Computed values

rSCAN gives LaScTa₂O₈ in P2 a theoretical energy gap of 4.44 eV. LDA gives ordered In₀.₅GaAl₀.₅O₃ in Cm a hole conductivity effective mass (directional harmonic mean) of 5.302 m0. PET-OMat-S (machine-learned potential) predicts that Fe₄CoPtNi₂ in P4mm has a lowest Γ-point phonon frequency excluding acoustic modes (imaginary reported as negative) of 82.01 cm-1. r²SCAN+D3(BJ) gives beryllium chloride (BeCl₂) in Fm3̄m a formation enthalpy of -0.52 eV atom⁻¹. Experimentally, BeCl2 (phase not stated) has a formation enthalpy of -512 kJ/mol (298 K). PBEsol gives Mg4GeSnO8 in P2/m (on the lattice of Mg4HfSnO8) a static dielectric constant of 13.0. PBE gives PtNi₃AuZn₃ in P4̄m2 (-0.8% biaxial strain in the (100) plane) an atomic volume of 13.3 Å³/atom. PBE+D3(BJ) gives ordered ZrW₀.₅Mo₀.₅S₄ in P3m1 a formation enthalpy of -1.13 eV atom⁻¹. PBEsol predicts that RuCuAl in Fmmm has an atomic volume of 13.2 Å³/atom. PBE gives V₃Mn₃Sn₂ in Pm (remark: doubtful) a near-Fermi-level density of states (DOS, window half-width ≈ 0.2 eV) of 0.750 states/eV per atom, a spin polarisation in the vicinity of the Fermi level of 5.47 % and a max. atomic spin moment ms of 1.727 Bohr magnetons. PET-OMAD-S+D3(BJ) (machine-learned potential) predicts that MoCr2Si6 in C222 (-0.8% biaxial strain in the (001) plane) has an atomic volume of 11.7 Å³/atom. rSCAN predicts that PbCdTe2 in Pmn21 (remark: doubtful: it includes the strain energy of another functional's geometry) has a formation enthalpy of -0.43 eV atom⁻¹. PBEsol predicts that ScInN2 in R-3m (-3% uniaxial strain along [0001]) has an average strain perpendicular to the loading direction of 0.667 %. PET-OMat-S (machine-learned potential) predicts that PbCd₂SSe₂ in Imm2 has a lowest Γ-point phonon frequency excluding acoustic modes (imaginary reported as negative) of 25.81 cm-1. r²SCAN gives ordered Ta₀.₄Nb₀.₆As in C2/m a ⟨dNN⟩ (As site, 6-fold coordination) of 2.716 Å. CHGNet 0.3.0 (machine-learned potential) gives MgPb2TeO6 in Fm-3m (remark: without LO-TO splitting) a highest Γ-point phonon frequency of 723 cm-1. In experiments on it, the highest zone-centre phonon is 761 cm⁻¹ (powder, Raman). WC predicts that ordered Sn₀.₂₅Si₀.₇₅O₂ in Fmm2 (at 2 GPa) has an atomic volume of 19.7 Å³/atom.